DFT results

We ran DFT (r2SCAN) on tetragonal MgAgSn₂ [P4/mmm, #123] and found that its mass per unit volume is 6.819 g/cm3, its mean NN distance is 3.134 Å, its lattice constant a is 4.594 Å, its cell length c is 4.265 Å and its average nearest-neighbor distance at the 12-coordinate Mg site is 3.172 Å.
We ran HISS+SOC on tetragonal NbRuCu₂ [P4/mmm, #123] and found that its N(E) within ~0.2 eV of E_F is 0.537 states/eV per atom and its average Fermi velocity is 4.281 10⁵ m/s.
We ran DFT (r2SCAN) on BeZn2S3 [Imm2] (remark: without LO-TO splitting) and found that its highest phonon wavenumber at q = 0 (without LO–TO splitting) is 535 1/cm.
When Mg5O2Te3 [I-4m2] is calculated with DFT (PBEsol), the elastic stiffness coefficient c13 is 34.47 GPa, the elastic stiffness coefficient c33 is 103.0 GPa, the elastic stiffness coefficient c44 is 1.89 GPa and the Hill-averaged Poisson ratio is 0.407.
We ran DD-r2SCANH on trigonal HfW₂O₈ (hafnium tungstate) [P3̄m1, #164] (+1.6% (0001) biaxial strain, out-of-plane dimension fixed) and found that its calculated minimum direct band gap is 6.934 eV.
We ran N12 on cubic Tl₂SiCl₆ [Fm3̄m, #225] and found that its bulk modulus K is 11 GPa.
We ran MACE-MPA-0 (machine-learned potential) on monoclinic InGaS₂ [P2₁/m, #11] and found that its minimum optical phonon frequency ω_min at the Γ point (imaginary modes negative) is 29.25 1/cm.
When orthorhombic SrSnPbTe₃ [Imm2, #44] is calculated with DFT-LDA, the conduction-band effective mass is 0.14 m₀.
When monoclinic Ge₈SnSi [Cm, #8] is calculated with SOGGA (remark: doubtful: it includes the strain energy of another functional's geometry), the ΔH_f is 0.03 eV per atom.
When TiTaCu2 [Pmmm] is calculated with PET-OMAD-S (machine-learned potential) (remark: without LO-TO splitting), the highest phonon wavenumber at q = 0 (without LO–TO splitting) is 255 1/cm.
In experiments on CsI (Pm-3m), the highest zone-centre phonon is 63.7 cm⁻¹ (give or take 1.7). We ran DFT-LDA on B1 cesium iodide (remark: without LO-TO splitting) and found that its highest phonon wavenumber at q = 0 (without LO–TO splitting) is 72 1/cm.
We ran hybrid DFT (HSE06) on orthorhombic Rb₂InGaH₄ [Amm2, #38] (in the unit cell of K₂InGaH₄) and found that its calculated minimum direct band gap is 1.821 eV.